{"compound": "rhombohedral PtNi2Si4", "space_group": "#166", "system": "P = 6 GPa", "method": "GFN1-xTB (tight binding)", "V/N [Å3/atom]": 14.4}
{"compound": "tetragonal LaPdGaN", "space_group": "#129", "method": "optB88-vdW", "V/N [Å3/atom]": 18.0}
{"compound": "rhombohedral SrAl2HfO6", "space_group": "#146", "method": "mBEEF", "V/N [Å3/atom]": 10.6}
{"compound": "rhombohedral PbSnTe2", "space_group": "#160", "method": "optB88-vdW", "V/N [Å3/atom]": 35.2}
{"compound": "monoclinic La6As2Se3S", "space_group": "#5", "method": "DFT (r2SCAN)", "V/N [Å3/atom]": 28.4}
{"compound": "cubic LiGaC", "space_group": "#216", "method": "DFT (r2SCAN)", "V/N [Å3/atom]": 10.1}
{"compound": "tetragonal Ga5As4Sb", "space_group": "#119", "method": "hybrid DFT (HSE06)", "V/N [Å3/atom]": 24.1}
{"compound": "hexagonal HfWRuC", "space_group": "#187", "method": "hybrid DFT (HSE06)", "V/N [Å3/atom]": 13.7}
{"compound": "monoclinic Ca2N2F", "space_group": "#15", "method": "PET-OMat-S (machine-learned potential)", "V/N [Å3/atom]": 15.1}
{"compound": "tetragonal KAuSe2", "space_group": "#127", "experimental value": "volume 27.16 Å³/atom (diffraction)", "method": "optB88-vdW", "V/N [Å3/atom]": 27.5}
{"compound": "alpha-As2Te3", "space_group": "#12", "system": "(001) biaxial strain, ε = -1%", "experimental value": "unstrained As2Te3 (C2/m): volume 28.35 Å³/atom (300 K, diffraction)", "method": "rVV10", "V/N [Å3/atom]": 30.1}
{"compound": "PtCd5", "space_group": "P-6m2", "method": "r2SCAN-L", "V/N [Å3/atom]": 20.5}
{"compound": "IrPt2Cu", "space_group": "Pmmm", "method": "DFT (PBEsol)", "V/N [Å3/atom]": 14.0}
{"compound": "tetragonal HfPdAgSi2", "space_group": "#119", "method": "optB88-vdW", "V/N [Å3/atom]": 16.4}
{"compound": "monoclinic MgZnGeSe2S2", "space_group": "#5", "method": "PBEsol+D3(BJ)", "V/N [Å3/atom]": 21.7}
{"compound": "chalcopyrite CuInS2", "system": "P = 3 GPa", "experimental value": "CuInS2 (I-42d) at ambient pressure: volume 21.04 Å³/atom (diffraction)", "method": "DFT (r2SCAN)", "V/N [Å3/atom]": 20.5}
{"compound": "orthorhombic WC", "space_group": "#63", "experimental value": "WC (P-6m2): volume 10.38 Å³/atom (300 K, diffraction)", "method": "DFT (PBEsol)", "V/N [Å3/atom]": 11.0}
{"compound": "rutile GeO2", "experimental value": "volume 9.26 Å³/atom (diffraction)", "method": "PET-OMat-S (machine-learned potential)", "V/N [Å3/atom]": 9.8}
{"compound": "tetragonal BaAg2PtSi", "space_group": "#107", "method": "optB86b-vdW", "V/N [Å3/atom]": 21.7}
{"compound": "Ir2RhAl3", "space_group": "Cmmm", "system": "-1% biaxial strain in the (001) plane", "method": "hybrid DFT (HSE06)", "V/N [Å3/atom]": 13.1}
{"compound": "tetragonal Na2CsNbO4", "space_group": "#121", "system": "(001) biaxial strain, ε = -1%", "method": "vdW-DF3-opt2", "V/N [Å3/atom]": 17.7}
{"compound": "monoclinic In2AsAlSb4", "space_group": "#6", "method": "DFT (PBEsol)", "V/N [Å3/atom]": 32.4}
{"compound": "rhombohedral CB4Cl6O", "space_group": "#160", "system": "P = 3 GPa", "experimental value": "CB4Cl6O (R3m) at ambient pressure: volume 22.69 Å³/atom (292 K, diffraction)", "method": "PET-OMat-S+D3(BJ) (machine-learned potential)", "V/N [Å3/atom]": 18.0}
{"compound": "Y2CoGe3", "space_group": "Cm", "method": "r2SCAN+rVV10", "V/N [Å3/atom]": 18.9}